DFT results

We ran DFT-PBE on MnGa4 [Im-3m, no. 229] (+1.2% biaxial strain parallel to (001)) and found that its maximum site-projected spin moment is 1.316 μB, its ΔE vs. the undeformed cell is 2.600 meV per atom and its ⟨σ∥⟩ (tension positive) is 2.006 GPa. Experimentally, unstrained MnGa4 (cubic PtHg4 type, Im-3m) has an ordered moment of 0.8 μB (for Mn, 1.5 K, neutron powder diffraction).
When Sr2TiMnO6 [Fm-3m, no. 225] is calculated with PBEsol+U (remark: not the ground state), the maximum site-projected spin moment is 2.905 μB.